DFT results

Task: estimate the PBE result for Mg2ZnAs2 in P-4m2, No. 115.
Answer: electronic DOS in a window of about ±0.4 eV centered on the Fermi energy 0.142 states/eV per atom

Task: estimate the HSE06 result for a 2D sheet of Sb2SeTe2 (remark: doubtful).
Answer: ionisation energy 5.1 eV

Task: estimate the HSE06@PBE result for a sheet of InGaSSe (two layers, parallel, Se over Ga) (remark: doubtful).
Answer: ionisation energy 6.3 eV

Q: What does PBE0@PBE give for ordered Mg0.5Cd0.5O in Cm, No. 8?
A: The computed electronic band gap is 3.1 eV.

Task: estimate the EAM (force field) result for PtAu in Cmme (2 + 2 superlattice).
Answer: volume 16 Å3/atom

Q: What does r2SCAN give for Th2Sn3Bi3 in R-3m, No. 166 (superlattice, 1/1 stacking)?
A: The computed electronic band gap is 0.0 eV.

Q: What does PBE+D3(BJ) give for a 2D sheet of InS (2L, θ = 180°, S-over-hollow registry)?
A: The interlayer binding energy E_b of the two sheets is 0.289 J/m^2.

Q: What does r2SCAN+rVV10 give for a 2D sheet of BiSbSeTe2 (bilayer, 180° twist, Te on top of Sb) (remark: doubtful)?
A: The EA is 4.4 eV.

In the lab, Fe0.333Co0.333Ni0.333 (alloy, Fm-3m) shows a saturation moment per atom of 1.702 μB (5 K, SQUID magnetometry).
Q: What does r2SCAN+rVV10 give for FeCoNi in I4mm, No. 107?
A: The net magnetization is 1.8 μB/atom.

Q: What does rSCAN give for a sheet of PtO2 (remark: doubtful: it includes the strain energy of another functional's geometry)?
A: The E_f is -0.5 eV per atom.

Q: What does MACE-MPA-0 (machine-learned potential) give for ordered Al0.5In0.5GaNAs in Pmm2, No. 25 (superlattice, 2/2 stacking) (remark: doubtful: it relaxed to a cell whose proportions differ from the given one's by over 8%)?
A: The volume is 18 Å3/atom.

Q: What does rev-vdW-DF2 give for a 2D sheet of NbNI (bilayer, one layer rotated by 180°, I directly above I)?
A: The E_vac − E_F is 3.8 eV.

Q: What does PET-OMat-S (machine-learned potential) give for Mn6AgZnCN in P4/mmm, No. 123 (superlattice, 2/2 stacking)?
A: The VRH shear modulus G is 51.10 GPa, the E_VRH is 129.2 GPa, the elastic constant C11 is 144.4 GPa, the elastic constant C12 is 33.55 GPa, the elastic constant C13 is 73.32 GPa and the elastic constant C33 is 205.4 GPa.

Task: estimate the SevenNet-l3i5 (machine-learned potential) result for CeLaTa2SeS in P4mm (1 + 1 superlattice).
Answer: volume 25 Å3/atom

Q: What does PBEsol give for ScTlSeS in P21/m, No. 11 (superlattice, 2/2 stacking)?
A: The average electron effective mass is 0.87 m₀.

Q: What does r2SCAN give for rock-salt NaCl in Fm-3m?
A: The hole effective mass (harmonic mean over directions) is 1.313 m₀.

Q: What does PBEsol give for ordered Hf1.5Zr1.5CN in Pm, No. 6 (superlattice, 1/1 stacking)?
A: The computed electronic band gap is 0.0 eV.

Task: estimate the PBEsol result for AgNiPdSn in P3m1, No. 156.
Answer: volume 18 Å3/atom

Q: What does HSE06 give for a 2D sheet of CoCl2?
A: The ionisation energy is 8.0 eV.

Task: estimate the SevenNet-l3i5 (machine-learned potential) result for ordered SnPbSeTe0.5S0.5 in P4/mmm, No. 123 (superlattice, 2/2 stacking).
Answer: volume 30 Å3/atom

Q: What does HSE06 give for a 2D sheet of ordered In0.5Ga0.5S (2L, θ = 180°, S-over-hollow registry)?
A: The computed lowest direct band-gap energy E_dir is 2.400 eV.

Task: estimate the PBE result for Ba2F2IBr in P21/m, No. 11 (superlattice, 2/2 stacking).
Answer: average ε_∞ 3.420 and isotropically averaged refractive index n(λ → ∞) 1.849

Task: estimate the PBEsol result for ordered CsCdBr1.5Cl1.5 in R-3m, No. 166 (superlattice, 1/1 stacking).
Answer: hole effective mass (harmonic mean over directions) 0.541 m₀, VRH shear modulus G 14.88 GPa, E_VRH 38.73 GPa, ν_H 0.301, polycrystalline longitudinal elastic wave velocity v_l 3.395 km/s and transverse sound velocity v_t of the polycrystalline aggregate 1.811 km/s

Task: estimate the PBE result for In2AlGaO6 in R3 (2 + 2 superlattice).
Answer: volume 11 Å3/atom

Q: What does PBE0 give for CdHgZnS3 in P3m1, No. 156?
A: The computed electronic band gap is 2.3 eV.

Task: estimate the LDA result for a 2D sheet of ZrSSe (remark: doubtful).
Answer: EA 5.5 eV

Task: estimate the r2SCAN result for MoVSe4 in P-6m2, No. 187 (remark: doubtful: it includes the strain energy of another functional's geometry).
Answer: E_f -0.8 eV per atom

Q: What does r2SCAN+rVV10 give for a 2D sheet of PtSe2 (parallel bilayer, Se-on-Pt stacking)?
A: The computed electronic band gap is 0.8 eV.

Q: What does PBEsol give for ordered Al0.5Ga0.5As in P3m1, No. 156 (superlattice, 4/4 stacking)?
A: The hole effective mass (harmonic mean over directions) is 0.173 m₀.

Task: estimate the PBEsol result for IrPd in Pmmm, No. 47 (superlattice, 3/3 stacking).
Answer: average nearest-neighbor distance around Ir (CN = 12) 2.710 angstrom

Q: What does PBEsol+D3 give for Al3Ga3P4As2 in Cm, No. 8 (superlattice, 1/1 stacking)?
A: The hole effective mass (harmonic mean over directions) is 0.238 m₀.

Q: What does PW91 give for ZrCrCN in P3m1?
A: The electronic DOS in a window of about ±0.4 eV centered on the Fermi energy is 0.702 states/eV per atom, the spin polarization near E_F is 48.94 % and the largest atomic spin magnetic moment is 1.559 μ_B.